Relaxed structures from a DFT study of interstitial Ru in BeO (P63mc)

They can include metastable forms and reference structures, such as a clean host or a free molecule. Learned potentials proposed many of the starting structures, and made any amorphous part.

A periodic cell (Be52O52Ru, charge -3, net moment 1 μB), relaxed in r2SCAN with forces of up to 0.41 eV/Å left:
105
Lattice="6.7271 6.991 0 -2.6908 9.3213 0 4.0363 2.3303 8.741" pbc="T T T"
Be 1.342 3.934 0.03
Be 2.685 6.235 0.019
Be 5.379 6.261 0.03
Be -1.363 8.553 0.04
Be 4 8.567 0.031
Be 4.038 13.219 0.006
Be -0.035 1.585 0.06
Be 1.397 13.29 0.141
O 0.046 6.263 1.576
O 2.671 10.878 1.628
O 5.358 10.872 1.613
O 4.042 13.232 1.633
O 1.312 3.925 1.681
O 4.059 3.947 1.716
O 2.685 6.242 1.657
O 5.37 6.268 1.657
O -1.333 8.564 1.658
O 1.339 8.57 1.651
O 4.015 8.578 1.675
O 6.704 8.584 1.689
O -0.012 10.91 1.793
Be 5.445 12.442 2.047
Be 2.672 12.423 2.15
Be 2.675 3.104 2.199
Be 1.347 5.459 2.189
Be 4.029 5.485 2.21
Be 0.005 7.801 2.177
Be 2.67 7.803 2.197
Be 5.373 7.82 2.217
Be -1.321 10.148 2.2
Be 1.294 10.139 2.184
Be 4.015 10.135 2.213
Be 6.704 10.134 2.244
Be 4.043 14.815 2.17
O 5.563 12.462 3.566
O 2.64 12.374 3.72
O 4.05 14.902 3.731
O 1.373 5.462 3.821
O 3.99 5.489 3.807
O 0.014 7.805 3.82
O 2.68 7.791 3.842
O 5.358 7.837 3.836
O 3.997 10.13 3.845
O 6.738 10.114 3.849
O 2.685 3.153 3.853
O 8.066 7.799 3.859
O 1.333 10.104 3.87
Be 4.155 12.975 4.103
Be 6.75 13.229 4.31
Be 1.32 3.89 4.373
Be 4.065 3.928 4.404
Be 2.677 6.235 4.394
Be 5.323 6.268 4.359
Be 1.343 8.572 4.384
Be 4.022 8.595 4.402
Be 6.726 8.584 4.395
Be -0.01 10.917 4.362
Be 2.672 10.903 4.422
Be 5.374 15.564 4.397
Be 5.24 11.021 4.616
O 4.412 12.224 5.456
Ru 3.466 13.939 5.821
O 6.816 13.216 5.949
O 3.781 3.871 6.038
O 2.632 6.2 6.039
O 5.131 6.392 5.957
O 6.79 8.445 6.044
O 1.376 8.54 6.037
O 3.947 8.539 6.034
O 9.414 8.605 6.042
O 7.995 10.859 6.037
O 5.64 15.728 6.036
O 5.437 10.424 6.066
O 2.572 10.839 6.076
Be 5.354 7.809 6.544
Be 8.041 12.403 6.546
Be 5.325 12.862 6.531
Be 6.792 14.735 6.548
Be 4.019 5.43 6.578
Be 2.68 7.745 6.554
Be 8.135 7.832 6.587
Be 6.735 9.998 6.598
Be 1.298 10.081 6.575
Be 4.014 10.104 6.562
Be 9.298 10.108 6.588
Be 2.418 12.381 6.682
Be 4.711 14.856 6.942
Be 3.919 13.323 8.023
O 4.026 5.46 8.238
O 2.686 7.771 8.217
O 5.375 7.811 8.206
O 3.995 10.122 8.22
O 5.372 12.399 8.187
O 8.044 12.434 8.207
O 8.039 17.089 8.237
O 8.096 7.821 8.259
O 6.732 10.092 8.259
O 9.37 10.132 8.254
O 2.555 12.382 8.306
O 6.745 14.779 8.256
O 6.789 5.634 8.425
Be 4.045 8.583 8.704
Be 5.354 10.905 8.703
Be 6.662 13.196 8.734
Be 9.394 13.201 8.732

A periodic cell (Be52O52Ru, charge -3, net moment 1 μB), relaxed in r2SCAN with forces of up to 0.47 eV/Å left:
105
Lattice="6.7271 6.991 0 -2.6908 9.3213 0 4.0363 2.3303 8.741" pbc="T T T"
Be 1.379 3.911 0.016
Be 2.716 6.249 0.024
Be -1.345 8.537 0.029
Be 1.378 8.567 0.042
Be 2.725 10.853 0.017
Be 1.398 13.248 0.024
Be -0.024 1.57 0.058
O 5.413 10.817 1.547
O 1.365 3.89 1.643
O 4.072 3.918 1.636
O 0.066 6.239 1.57
O 2.718 6.227 1.644
O 5.375 6.263 1.581
O -1.287 8.543 1.625
O 4.042 8.538 1.629
O 2.765 10.871 1.65
O 4.079 13.215 1.619
O 1.37 8.507 1.701
O 6.73 8.556 1.69
O 0.018 10.899 1.73
Be 5.486 12.392 2.003
Be 1.355 10.107 2.141
Be 4.066 10.08 2.15
Be 2.71 12.412 2.115
Be 4.059 14.812 2.101
Be 2.726 3.096 2.192
Be 1.376 5.441 2.23
Be 4.061 5.463 2.168
Be 0.018 7.757 2.2
Be 2.702 7.762 2.204
Be 5.394 7.793 2.192
Be -1.289 10.114 2.2
Be 6.761 10.103 2.195
O 5.663 12.207 3.502
O 3.982 15.186 3.565
O 2.632 12.28 3.676
O 2.768 3.127 3.844
O 1.499 5.377 3.786
O 4.071 5.484 3.798
O -0.028 7.794 3.818
O 2.699 7.755 3.846
O 5.358 7.871 3.837
O 1.365 10.048 3.847
O 4.052 10.024 3.771
O 6.803 10.057 3.83
O 8.129 7.825 3.87
Be 4.23 12.388 4.121
Be 1.404 3.919 4.34
Be 4.162 3.913 4.349
Be 5.359 6.331 4.286
Be 2.685 6.19 4.352
Be 1.324 8.504 4.363
Be 4.023 8.553 4.371
Be 6.784 8.556 4.374
Be 2.717 10.825 4.371
Be 5.432 10.805 4.364
Be 0.057 10.904 4.352
Be 5.337 15.544 4.411
Be 6.036 13.455 4.502
Ru 3.889 13.973 5.167
O 4.064 3.923 6.03
O 2.714 6.223 6.02
O 1.378 8.516 6.024
O 4.03 8.594 6.025
O 6.781 8.572 6.04
O 9.495 8.653 6.031
O 2.648 10.812 6.031
O 5.47 10.75 6.033
O 8.102 10.893 6.014
O 6.731 13.205 6.035
O 5.329 6.388 6.066
Be 5.262 12.369 6.113
O 5.622 15.804 6.172
Be 2.725 3.184 6.544
Be 2.715 7.771 6.536
Be 1.338 10.067 6.55
Be 8.058 12.448 6.501
Be 4.085 5.481 6.559
Be 5.385 7.873 6.563
Be 8.18 7.936 6.601
Be 4.052 10.15 6.554
Be 6.784 10.11 6.578
Be 6.75 14.753 6.583
Be 6.933 5.876 6.679
Be 2.605 12.314 6.678
O 4.016 12.814 6.826
O 4.086 5.447 8.201
O 6.782 5.557 8.238
O 2.727 7.776 8.191
O 5.414 7.817 8.207
O 8.1 7.842 8.241
O 4.051 10.133 8.195
O 6.758 10.103 8.223
O 9.406 10.145 8.198
O 8.11 12.433 8.171
O 6.763 14.754 8.238
O 8.064 17.065 8.203
O 2.518 12.361 8.347
Be 4.101 13.152 8.358
O 5.492 12.391 8.481
Be 4.081 8.588 8.709
Be 9.435 8.595 8.726
Be 8.074 10.897 8.729
Be 9.448 13.186 8.682
Be 8.093 15.532 8.727

A periodic cell (Be112O112Ru, charge -4), relaxed in r2SCAN with forces of up to 0.52 eV/Å left:
225
Lattice="-1.3454 11.6517 -4.3705 -9.4179 6.991 4.3705 9.4179 -2.3303 8.741" pbc="T T T"
O -1.381 8.54 -2.706
O -0.015 10.899 -2.705
O -4.038 13.214 -2.67
O -2.64 10.907 -2.581
Be -1.324 10.088 -2.116
Be -2.677 12.461 -2.133
O -0.145 7.728 -0.601
O 1.244 10.157 -0.589
O -0.031 3.09 -0.531
O -1.415 5.422 -0.54
O -2.756 7.75 -0.52
O -4.068 10.089 -0.512
O -1.388 10.079 -0.506
O -5.416 12.422 -0.541
O -2.698 12.441 -0.518
O -6.736 14.753 -0.54
Be 0.01 1.581 0.04
Be -1.372 3.882 -0.014
Be -2.723 6.202 0.002
Be -0.014 6.197 -0.026
Be -4.077 8.537 0.018
Be -1.41 8.525 0.032
Be 1.124 8.57 -0.012
Be -5.414 10.869 0.004
Be -2.714 10.867 0.019
Be -6.753 13.203 0.011
Be -4.062 13.187 -0.033
Be -8.081 15.53 0
Be -5.405 15.538 0.02
Be -0.044 10.901 0.066
O 0.823 8.686 1.48
O 2.335 11.233 1.493
O -4.084 13.138 1.544
O -1.369 3.885 1.65
O 1.32 3.903 1.644
O -0.051 6.206 1.636
O -8.097 10.876 1.635
O -5.434 10.857 1.637
O -2.774 10.859 1.639
O -0.222 11.003 1.625
O -9.45 13.204 1.621
O -6.766 13.215 1.642
O -1.4 13.27 1.639
O -8.123 15.551 1.619
O 0.001 1.582 1.68
O -4.051 3.878 1.651
O -5.379 6.206 1.659
O -2.735 6.195 1.653
O 2.714 6.191 1.71
O -6.757 8.54 1.659
O -4.116 8.534 1.661
O -1.54 8.522 1.659
O -5.41 15.536 1.656
O 2.951 9.138 1.804
Be 1.351 5.496 2.138
Be 1.626 9.925 2.087
Be -4.036 14.705 2.054
Be 1.337 0.793 2.213
Be -2.705 3.116 2.192
Be -0.002 3.139 2.181
Be 2.655 3.117 2.177
Be -4.049 5.423 2.193
Be -1.364 5.445 2.17
Be 4.08 5.384 2.171
Be -5.425 7.764 2.194
Be -2.783 7.754 2.2
Be -0.133 7.783 2.155
Be -6.768 10.105 2.186
Be -4.083 10.098 2.189
Be -1.378 10.096 2.161
Be -8.105 12.438 2.232
Be -5.429 12.426 2.164
Be -2.702 12.413 2.153
Be -0.033 12.448 2.165
Be -9.46 14.741 2.174
Be -6.787 14.774 2.218
Be -8.1 17.107 2.196
Be 3.247 7.7 2.283
Be 4.323 9.679 2.25
Be 5.711 8.126 2.823
O -3.657 14.426 3.48
O 1.316 0.828 3.838
O 3.983 0.914 3.767
O -2.71 3.119 3.832
O -0.011 3.139 3.821
O 2.661 3.166 3.829
O 5.368 3.156 3.827
O -6.712 5.432 3.835
O -4.051 5.432 3.838
O -1.363 5.457 3.818
O 1.342 5.462 3.831
O -8.084 7.76 3.844
O -5.412 7.765 3.834
O -2.726 7.751 3.844
O -0.003 7.75 3.824
O -1.321 10.034 3.823
O -6.76 10.093 3.823
O -4.054 10.08 3.835
O 1.392 10.063 3.811
O -2.569 12.28 3.784
O -8.225 12.366 3.786
O -5.376 12.39 3.766
O 0.032 12.418 3.837
O -6.956 14.841 3.793
O 4.074 5.448 3.861
O 2.772 7.734 3.922
O 4.095 10.069 3.929
O 5.54 7.761 4.242
Be 5.386 1.56 4.341
Be -1.35 3.912 4.341
Be 1.381 8.523 4.313
Be 0.04 10.833 4.295
Be 2.713 10.853 4.313
Be -3.945 12.983 4.254
Be 3.908 -0.606 4.361
Be -0.015 1.585 4.382
Be 2.656 1.618 4.383
Be 1.331 3.928 4.359
Be 4.034 3.901 4.364
Be -8.035 6.214 4.411
Be -5.389 6.216 4.379
Be -2.711 6.216 4.387
Be 0.002 6.226 4.351
Be 2.708 6.207 4.376
Be 5.419 6.168 4.444
Be -4.057 8.541 4.375
Be -1.337 8.514 4.363
Be -6.754 8.559 4.37
Be -2.647 10.794 4.37
Be -8.101 10.928 4.356
Be -5.422 10.886 4.369
Be 5.388 10.884 4.413
Be -1.32 13.174 4.362
Be 4.067 8.538 4.479
Be 6.882 8.576 4.578
Be -6.146 13.684 4.603
Be -5.932 15.841 4.635
Ru -4.295 14.854 5.384
O -1.337 3.93 5.941
O -3.966 12.746 5.885
O 5.358 1.593 6.012
O 2.598 1.711 6.023
O 1.321 3.941 6.016
O 4.023 3.908 6.028
O 6.713 3.884 6.017
O -5.418 6.234 5.995
O -2.719 6.214 6.02
O -0.006 6.224 6.008
O 2.685 6.207 6.047
O -4.058 8.535 5.994
O -1.328 8.506 6.004
O 1.35 8.529 6.014
O -6.769 8.554 6.002
O -5.429 10.798 6.015
O -2.626 10.754 6.021
O 0.023 10.848 5.995
O 2.692 10.871 6.013
O -1.313 13.178 6.033
O 1.354 13.196 6.022
O 6.766 -0.773 6.099
O 5.372 6.181 6.094
O 4.03 8.544 6.107
O -2.415 15.609 6.39
Be 6.679 0.751 6.517
Be 3.95 0.875 6.526
Be -0.012 3.13 6.533
Be 5.366 3.109 6.545
Be -1.376 5.461 6.532
Be -5.407 7.8 6.537
Be -0.006 7.758 6.546
Be -1.313 10.04 6.55
Be -4.041 10.078 6.544
Be 1.352 10.081 6.529
Be -2.651 12.329 6.537
Be 0.013 12.39 6.54
Be 2.686 12.412 6.548
Be 8.052 3.095 6.552
Be 2.653 3.174 6.564
Be 4.02 5.434 6.584
Be 6.712 5.417 6.588
Be -4.081 5.462 6.599
Be 1.32 5.458 6.563
Be -2.71 7.767 6.604
Be 2.675 7.76 6.569
Be 5.388 7.762 6.591
Be 4.02 10.103 6.57
Be -1.225 14.719 6.644
O 4.033 0.787 8.205
O 6.705 0.773 8.22
O 0.097 3.093 8.206
O 2.7 3.124 8.221
O 5.354 3.106 8.207
O -1.327 5.393 8.152
O 1.327 5.442 8.219
O 3.998 5.435 8.23
O -4.219 5.581 8.175
O -0.017 7.759 8.198
O 2.661 7.757 8.216
O -2.712 7.919 8.159
O -1.323 10.107 8.2
O 1.34 10.086 8.191
O -2.666 12.417 8.215
O 0.011 12.41 8.197
O 8.1 -1.533 8.335
O -1.256 14.719 8.322
Be -1.318 3.816 8.473
Be 2.695 1.546 8.729
Be 5.368 1.544 8.726
Be 4.027 3.881 8.749
Be -0.054 6.209 8.742
Be -1.399 8.524 8.727
Be 1.312 8.538 8.743
Be -2.684 10.86 8.726
Be -0.002 10.859 8.734
Be 1.364 3.886 8.763
Be 2.655 6.214 8.756
Be -1.329 13.177 8.772
Be -2.815 5.414 9.01
O 1.413 3.873 10.412
O 0.016 6.245 10.398
O -1.365 8.547 10.393
Be 2.717 3.094 10.932
Be 1.328 5.431 10.934
Be -0.02 7.787 10.926
Be -1.284 5.485 11.008

A periodic cell (Be112O112Ru, charge -3, net moment 1 μB), relaxed in r2SCAN with forces of up to 0.41 eV/Å left:
225
Lattice="-1.3454 11.6517 -4.3705 -9.4179 6.991 4.3705 9.4179 -2.3303 8.741" pbc="T T T"
O -1.329 8.499 -2.71
O -2.613 10.73 -2.713
O 0.012 10.853 -2.716
O -3.949 12.706 -2.684
Be -1.31 10.038 -2.177
Be -2.632 12.296 -2.159
O 0.052 3.093 -0.564
O -1.328 5.457 -0.555
O -2.678 7.807 -0.537
O 0.003 7.765 -0.516
O -4.036 10.106 -0.535
O -1.322 10.093 -0.523
O 1.343 10.092 -0.528
O -5.415 12.406 -0.514
O -2.656 12.391 -0.501
O -6.853 14.67 -0.448
Be -1.309 3.88 -0.069
Be -4.051 13.21 -0.059
Be -0.014 1.527 -0.012
Be -2.702 6.22 0.021
Be 0.004 6.213 0.008
Be -4.04 8.549 -0.01
Be 1.348 8.541 0.011
Be -1.336 8.556 0.013
Be -5.391 10.872 -0.006
Be -2.682 10.866 0.007
Be 0.009 10.877 0.004
Be 2.696 10.86 -0.011
Be -6.749 13.173 0.038
Be -1.351 13.198 -0.003
Be -8.105 15.521 0.037
Be -9.415 17.849 -0.004
O 0.028 1.514 1.647
O -1.21 3.89 1.571
O 1.374 3.872 1.648
O -8.071 10.879 1.65
O 2.687 10.855 1.616
O -4.045 13.197 1.644
O 0.071 6.229 1.656
O 2.699 6.209 1.654
O -2.445 6.456 1.659
O 4.029 8.54 1.657
O -6.764 8.595 1.653
O -4.031 8.57 1.653
O -1.289 8.634 1.663
O 1.354 8.552 1.661
O -5.384 10.876 1.655
O -2.69 10.879 1.662
O 0.016 10.902 1.651
O -9.41 13.198 1.658
O -6.736 13.182 1.684
O -1.352 13.208 1.651
O -8.09 15.529 1.682
O -5.397 15.53 1.79
Be 1.352 0.756 2.174
Be 0.01 3.067 2.168
Be 2.69 3.097 2.175
Be -2.717 3.531 2.152
Be -1.276 5.429 2.172
Be 1.367 5.428 2.182
Be 4.024 5.436 2.184
Be -5.412 7.794 2.181
Be 0.015 7.78 2.192
Be 2.693 7.771 2.189
Be -2.631 7.892 2.207
Be -6.736 10.111 2.184
Be -4.044 10.109 2.182
Be -1.323 10.146 2.193
Be 1.352 10.104 2.195
Be 4.039 10.101 2.201
Be -8.072 12.422 2.197
Be -5.381 12.434 2.179
Be -2.709 12.44 2.171
Be -0.002 12.444 2.191
Be -9.411 14.739 2.202
Be -6.702 14.768 2.177
Be -4.086 14.767 2.162
Be -8.067 17.078 2.192
Be -3.36 5.539 2.554
Be -4.146 3.974 3.643
O 1.352 0.771 3.826
O 4.029 0.776 3.829
O -2.682 3.065 3.804
O -0.005 3.095 3.826
O 2.681 3.103 3.818
O 5.366 3.108 3.821
O 1.349 5.428 3.832
O 4.024 5.434 3.829
O -8.056 7.752 3.832
O -5.385 7.796 3.841
O -0.003 7.767 3.845
O 2.677 7.756 3.834
O 5.373 7.76 3.845
O -6.718 10.102 3.837
O -4.042 10.107 3.838
O -1.349 10.118 3.843
O 1.316 10.079 3.839
O 4.006 10.086 3.839
O -8.071 12.42 3.845
O -5.384 12.425 3.84
O -2.71 12.424 3.83
O -0.022 12.425 3.821
O -6.727 5.425 3.863
O -1.313 5.455 3.881
O -2.664 7.827 3.873
O -6.748 14.744 3.87
O -4.037 14.744 3.861
O -3.957 5.613 4.046
Be 2.68 1.553 4.351
Be 5.369 1.555 4.356
Be -1.398 3.866 4.361
Be 1.322 3.874 4.357
Be 4.017 3.884 4.356
Be -5.372 6.235 4.388
Be 0.016 6.21 4.382
Be 2.682 6.21 4.37
Be 5.368 6.215 4.375
Be -6.729 8.542 4.363
Be 1.339 8.54 4.375
Be -4.038 8.551 4.375
Be -1.332 8.572 4.384
Be 4.031 8.55 4.389
Be 6.732 8.552 4.387
Be -8.064 10.864 4.37
Be -5.386 10.878 4.366
Be -2.7 10.882 4.365
Be -0.004 10.889 4.377
Be 2.678 10.869 4.407
Be -6.731 13.203 4.372
Be -4.046 13.208 4.37
Be -1.358 13.196 4.367
Be -5.39 15.53 4.355
Be -2.707 15.516 4.386
Be -2.623 6.278 4.513
Be 5.244 10.984 4.62
O 2.672 1.56 5.979
O 5.376 1.556 5.975
O -1.361 3.876 6.023
O 1.316 3.877 5.999
O 4.009 3.887 5.979
O 6.741 3.885 5.982
O 0.001 6.196 6.032
O 2.662 6.184 6.013
O 5.376 6.186 6.013
O 3.979 8.446 6.024
O -6.723 8.539 6.019
O -4.041 8.539 6.03
O -1.355 8.535 6.034
O 1.308 8.499 6.023
O -0.067 10.832 6.027
O -5.385 10.87 6.019
O -2.723 10.864 6.017
O 1.073 13.132 6.024
O -4.068 13.198 6.025
O -1.444 13.187 6.019
O -2.719 15.523 6.03
O -5.399 6.221 6.051
O -2.651 6.234 6.108
O 2.57 10.783 6.058
Be 6.79 0.763 6.417
Be 4.009 0.757 6.487
Be 2.667 3.104 6.527
Be 5.379 3.132 6.517
Be 8.074 3.107 6.544
Be -4.042 5.394 6.539
Be 4.024 5.436 6.544
Be 5.384 7.757 6.544
Be -0.026 3.102 6.552
Be -1.337 5.411 6.579
Be 1.336 5.414 6.56
Be 6.727 5.427 6.564
Be -0.013 7.738 6.558
Be 2.664 7.733 6.557
Be -5.388 7.755 6.557
Be -2.694 7.77 6.585
Be 1.287 10.043 6.574
Be -4.053 10.09 6.55
Be -1.379 10.082 6.551
Be 4.04 10.059 6.564
Be -2.744 12.423 6.556
Be -0.143 12.38 6.577
Be -1.38 14.747 6.562
Be -4.053 14.762 6.567
Be 2.434 12.347 6.662
O 6.909 0.782 7.941
O 3.983 0.695 8.066
O 2.63 3.117 8.139
O 5.393 3.257 8.077
O 8.114 -1.586 8.199
O -0.024 3.095 8.205
O -4.042 5.44 8.219
O -1.343 5.414 8.215
O 1.333 5.43 8.21
O 4.016 5.49 8.172
O -0.008 7.743 8.196
O -2.695 7.772 8.215
O 2.667 7.763 8.208
O -1.369 10.094 8.188
O 1.297 10.058 8.228
O -2.72 12.422 8.203
O -0.06 12.4 8.232
O -1.343 14.729 8.208
Be 5.499 1.264 8.477
Be 1.323 3.869 8.748
Be 3.975 3.908 8.695
Be -2.698 6.188 8.727
Be -0.01 6.195 8.749
Be 2.678 6.22 8.748
Be -1.333 8.548 8.71
Be 1.331 8.529 8.746
Be -2.701 10.874 8.729
Be 2.734 1.572 8.767
Be -0.019 10.861 8.753
Be -1.368 13.192 8.755
O 5.768 0.531 9.84
Ru 4.828 2.268 10.167
O 3.782 4.063 10.306
O -2.693 6.185 10.346
O -1.294 8.568 10.311
O 1.269 3.874 10.391
O -0.012 6.212 10.384
Be 2.678 3.063 10.936
Be 1.333 5.421 10.92
Be 0.011 7.759 10.912
Be -1.361 5.432 10.964

A periodic cell (Be112O112Ru, charge -1, net moment 1 μB), relaxed in r2SCAN with forces of up to 0.38 eV/Å left:
225
Lattice="-1.3454 11.6517 -4.3705 -9.4179 6.991 4.3705 9.4179 -2.3303 8.741" pbc="T T T"
Ru -1.332 10.992 -2.82
O -1.343 8.144 -2.667
O -4.119 13.355 -2.721
Be -2.817 12.525 -2.185
Be -1.33 9.422 -1.815
O 0.01 3.149 -0.554
O -1.34 5.446 -0.534
O -2.706 7.732 -0.502
O 0.024 7.735 -0.505
O -4.049 10.088 -0.537
O 1.372 10.087 -0.535
O -5.378 12.43 -0.542
O -2.701 12.438 -0.53
O -6.711 14.757 -0.533
O -1.342 9.937 -0.305
Be 0.01 1.575 -0.006
Be -1.341 3.895 -0.002
Be -2.701 6.189 0.014
Be 0.022 6.192 0.012
Be -4.041 8.542 0.008
Be 1.362 8.541 0.006
Be -5.383 10.877 -0.007
Be -2.688 10.851 -0.017
Be 0.009 10.852 -0.019
Be -6.718 13.205 -0.007
Be -4.036 13.214 -0.001
Be -8.065 15.539 -0.004
Be -1.342 8.423 0.159
O 0.014 1.741 1.615
O -5.375 6.234 1.641
O -6.703 8.554 1.634
O 4.034 8.556 1.638
O -8.049 10.856 1.646
O -5.368 10.88 1.645
O 2.692 10.871 1.65
O -6.705 13.197 1.648
O -4.024 13.206 1.648
O -1.339 13.203 1.64
O -4.063 3.929 1.653
O -1.354 3.946 1.651
O 1.374 3.949 1.654
O -2.693 6.223 1.663
O 0.014 6.225 1.662
O 2.708 6.24 1.651
O -4.028 8.55 1.662
O -1.342 8.495 1.745
O 1.345 8.548 1.658
O -2.691 10.876 1.659
O 0.013 10.876 1.659
O -9.362 13.112 1.652
O -8.046 15.518 1.653
O -5.349 15.525 1.655
Be 1.489 0.89 2.189
Be -2.711 3.183 2.191
Be 0.01 3.191 2.183
Be 2.731 3.191 2.192
Be -4.043 5.457 2.191
Be -1.341 5.463 2.195
Be 1.365 5.467 2.191
Be 4.058 5.471 2.189
Be -5.378 7.775 2.192
Be -2.705 7.758 2.229
Be 0.021 7.758 2.226
Be 2.697 7.783 2.188
Be -6.707 10.098 2.182
Be -4.028 10.105 2.19
Be -1.34 10.098 2.185
Be 1.348 10.101 2.189
Be 4.04 10.101 2.186
Be -8.033 12.389 2.187
Be -5.363 12.43 2.182
Be -2.68 12.425 2.176
Be 0.004 12.427 2.176
Be -9.343 14.627 2.194
Be -6.698 14.753 2.181
Be -4.016 14.752 2.184
Be -7.928 17.103 2.179
O 1.372 0.79 3.845
O 4.044 0.775 3.83
O -2.682 3.128 3.845
O 0.009 3.131 3.841
O 2.699 3.13 3.848
O 5.377 3.105 3.834
O -6.659 5.415 3.783
O -4.003 5.442 3.833
O 1.353 5.449 3.842
O 4.034 5.443 3.84
O -1.328 5.45 3.843
O 5.32 7.746 3.778
O -8.028 7.848 3.77
O -5.363 7.778 3.845
O 2.668 7.771 3.83
O -6.699 10.134 3.826
O -4.025 10.108 3.842
O -1.339 10.102 3.842
O 1.342 10.099 3.842
O 4.028 10.106 3.839
O -8.047 12.433 3.838
O -5.363 12.444 3.83
O -2.681 12.431 3.829
O 0.002 12.43 3.829
O -6.71 14.761 3.834
O -4.021 14.761 3.832
O -2.691 7.767 3.863
O 0.004 7.767 3.859
Be 0.008 1.557 4.341
Be -7.901 6.312 4.332
Be 6.587 8.625 4.313
Be 4.053 -0.777 4.366
Be 2.707 1.564 4.374
Be 5.382 1.55 4.364
Be -4.024 3.892 4.374
Be -1.335 3.893 4.374
Be 1.352 3.893 4.375
Be 4.04 3.893 4.375
Be -5.335 6.217 4.39
Be -2.669 6.214 4.386
Be 0.013 6.217 4.384
Be 2.692 6.223 4.373
Be 5.386 6.221 4.367
Be 1.339 8.549 4.382
Be 4.004 8.546 4.384
Be -6.697 8.592 4.376
Be -4.026 8.556 4.384
Be -1.343 8.551 4.379
Be -8.055 10.887 4.372
Be -5.363 10.899 4.373
Be -2.68 10.883 4.373
Be 0.001 10.882 4.374
Be 2.684 10.88 4.374
Be -6.708 13.214 4.371
Be -4.018 13.211 4.365
Be -1.34 13.205 4.369
Be 1.342 13.204 4.367
Be -5.367 15.54 4.368
O -7.421 6.516 5.867
O 6.116 8.823 5.859
O 6.72 -0.768 6.007
O 5.366 1.53 6.015
O 2.697 1.555 6.023
O 6.682 3.788 6.022
O -1.328 3.882 6.025
O 1.348 3.882 6.025
O 4.029 3.877 6.026
O -5.183 6.21 6.028
O -2.624 6.216 6.03
O 0.016 6.213 6.029
O 2.677 6.205 6.024
O 5.371 6.197 6.024
O 1.297 8.549 6.026
O 3.86 8.542 6.026
O -4.001 8.569 6.026
O -1.345 8.555 6.026
O -6.625 8.706 6.022
O -5.343 10.934 6.022
O -2.678 10.888 6.024
O -0.005 10.884 6.025
O 2.663 10.894 6.02
O -4.019 13.217 6.008
O -1.339 13.2 6.007
O 1.341 13.207 6.009
O -2.691 15.55 6.007
Be -5.342 7.782 6.541
Be 5.254 7.78 6.545
Be 4.006 10.113 6.538
Be -4.04 14.763 6.534
Be 4.032 0.765 6.556
Be 6.724 0.776 6.553
Be 0.009 3.098 6.552
Be 2.688 3.104 6.557
Be 5.354 3.064 6.556
Be 8.078 3.08 6.554
Be 6.662 5.302 6.567
Be -3.945 5.429 6.568
Be -1.313 5.434 6.562
Be 1.35 5.43 6.56
Be 4.024 5.434 6.553
Be -2.675 7.774 6.558
Be -0.016 7.772 6.559
Be 2.618 7.762 6.565
Be -4.023 10.117 6.556
Be -1.343 10.108 6.561
Be 1.334 10.104 6.556
Be -2.679 12.441 6.567
Be -0.002 12.438 6.566
Be 2.684 12.441 6.557
Be -1.344 14.758 6.557
O 8.048 -1.476 8.142
O -1.363 14.7 8.147
O 4.032 0.777 8.205
O 6.716 0.81 8.197
O 0.007 3.106 8.202
O 2.691 3.107 8.206
O 5.369 3.102 8.207
O -4.007 5.434 8.216
O -1.331 5.439 8.206
O 1.351 5.436 8.205
O 4.035 5.436 8.203
O -2.686 7.769 8.206
O -0.002 7.771 8.206
O 2.678 7.763 8.214
O -1.34 10.098 8.213
O 1.355 10.091 8.203
O -2.699 12.414 8.217
O 0.013 12.42 8.217
Be 6.713 -0.738 8.744
Be 5.371 1.561 8.746
Be -1.335 3.887 8.741
Be 1.347 3.885 8.743
Be 4.034 3.888 8.74
Be -2.679 6.217 8.742
Be 0.009 6.219 8.736
Be 2.696 6.216 8.738
Be -1.344 8.544 8.742
Be 1.348 8.541 8.743
Be -2.696 10.862 8.743
Be 0.015 10.865 8.743
Be -1.345 13.21 8.79
O 1.355 3.892 10.382
O 0.01 6.226 10.367
O -1.344 8.529 10.386
Be 2.704 3.107 10.907
Be -1.342 5.462 10.902
Be 1.359 5.459 10.902
Be 0.01 7.77 10.924
